According to r2SCAN, the Ti8C5(01-15) surface (R-3m) has a surface formation energy of 2.55 J/m2. According to r2SCAN, Li2Pt3B (P4332) has a net spin moment of 0.00 μB/atom. At the r2SCAN level, GdHfN2 (R-3m) shows a K0 of 217 GPa. At the r²SCAN+rVV10 level, Sr2Pd2Bi3 (C2/m) shows a crystallographic density Dx of 8.42 g/cc, an energy above the convex hull of competing phases of 94 meV atom⁻¹, an atomisation energy per atom of 3.55 eV atom⁻¹ and a Fermi-level density of states of 0.35 per eV per atom. At the r2SCAN level, rhodium dissolved at low concentration in α-WB shows an E_sol(Rh_W) of 0.45 eV, an enthalpy of solution of Rh substituting for W at the solubility limit of 0.98 eV and a Rh_W defect relaxation volume ΔV_rel of -0.3 Å³. At the r²SCAN+rVV10 level, Cd3Zn2TeSe4 (Imm2) shows a crystallographic density Dx of 5.64 g/cc, an energy above the convex hull of competing phases of 29 meV atom⁻¹ and an atomisation energy per atom of 2.76 eV atom⁻¹. At the B3LYP level, Zn15Be16SnSe32 (I-4) shows a calculated E_gap with SO coupling of 2.27 eV, a crystallographic density Dx of 4.66 g/cc and an energy above the convex hull of competing phases of 44 meV atom⁻¹. At the PBEsol level, Ba2PdGe3 (Fmmm) shows a net spin moment of 0.00 μB/atom. According to HSE06, ordered InSe0.5S0.5 (P3m1) has a calculated smallest direct band-gap energy Eg,dir of 2.02 eV. At the r2SCAN level, body-centered tetragonal Li3BN2 shows a net spin moment of 0.00 μB/atom. According to r2SCAN, the (021) surface of Be8PbSn7As12P4 (P1) has a surface formation energy of 0.89 J/m2. At the r2SCAN level, PmAlSi (I41md) shows an elastic shear modulus of 64 GPa and a modulus of elasticity of 155 GPa. At the r²SCAN+rVV10 level, ScSbS3 (R3m) shows a crystallographic density Dx of 3.85 g/cc, an energy above the convex hull of competing phases of 79 meV atom⁻¹ and an atomisation energy per atom of 4.44 eV atom⁻¹. At the r2SCAN level, the (02-1) facet of Ag9Ge2O8(NO3) (P1) shows a surface formation energy of 0.48 J/m2. At the r2SCAN level, GdHg5 (Cmmm) shows an atomic volume of 24.2 A^3/atom. At the r2SCAN level, K2Zn(NH2)4 (P21/c) shows a formation enthalpy of -0.41 eV atom⁻¹. At the r2SCAN level, the Tl4Nb4O13(210) surface (F-43m) shows a surface formation energy of 0.67 J/m2. At the RPBE level, the D019 MoIr3(0001) surface shows an oxygen adsorption energy calculated with the RPBE functional of -0.24 eV, a nitrogen adsorption energy calculated with the RPBE functional of -0.36 eV and a ΔE_N* − ΔE_O* (RPBE) of -0.117 eV. At the r2SCAN level, LuFeC2 (Amm2) (remark: the magnetic order is undecided) shows a net spin moment of 0.42 μB/atom. According to HSE06, of the electrons alone, at long wavelengths, Cd2V2O7 (C2/m) has a linear birefringence of 0.028 and a refractive index n of 1.969. At the r²SCAN+rVV10 level, HfTa2Te6 (C2/m) shows a crystallographic density Dx of 8.53 g/cc, an energy above the convex hull of competing phases of 41 meV atom⁻¹, an atomisation energy per atom of 4.84 eV atom⁻¹ and a Fermi-level density of states of 0.51 per eV per atom. According to r2SCAN, interstitial F in Zr3O (R-3c) has a F binding energy (one added atom) of 3.54 eV, a relaxation volume of one F interstitial of 4.2 Å³ and a F-induced change in net cell magnetic moment (one atom added) of 0.00 Bohr magnetons. At the r2SCAN level, the ThCoGa(21-31) surface (P-62m) (no spin) shows a surface formation energy of 1.45 J/m2. According to r²SCAN+rVV10, Cu2HgSnSe3S (Cm) has an E_form of the lowest-energy stoichiometric antisite pair of 0.16 eV. At the learned potential, on a structure that it relaxed and DFT didn't level, the (101) surface of HfFeSi (Pnma) shows a CO adsorption energy from a machine learning potential (structure relaxed with that potential, not DFT) of -2.44 eV. According to r2SCAN, Mg2Cd3In6 (P-1) has an atomic volume of 23.8 A^3/atom. At the r2SCAN level, Y5Pd2Cd (I4/mcm) shows an average energy of a set of vacancies of 1.10 eV. According to r2SCAN, Zr3TlN (Pm-3m) (no spin) has a formation enthalpy of -0.85 eV atom⁻¹. At the r2SCAN level, Tb3GeSe2 (Immm) shows an elastic shear modulus of 52 GPa and a modulus of elasticity of 128 GPa. At the r2SCAN level, the (211) surface of Y2Zr2O7 (Fd-3m) shows a surface formation energy of 1.69 J/m2. At the an estimate of Ce³⁺'s light (PBEsol ΔSCF and a learned potential's force constants) level, Na3GdI6 (P21/c) shows an estimated Stokes shift for trivalent cerium of 0.13 eV and an estimated spectral width of each of the two luminescence bands of trivalent cerium at 300 K of 139 meV. According to r2SCAN, the neutral point defect V_Be in Y2Be2GeO7 (P-421m) has a change in net magnetic moment per vacancy of 0.00 Bohr magnetons.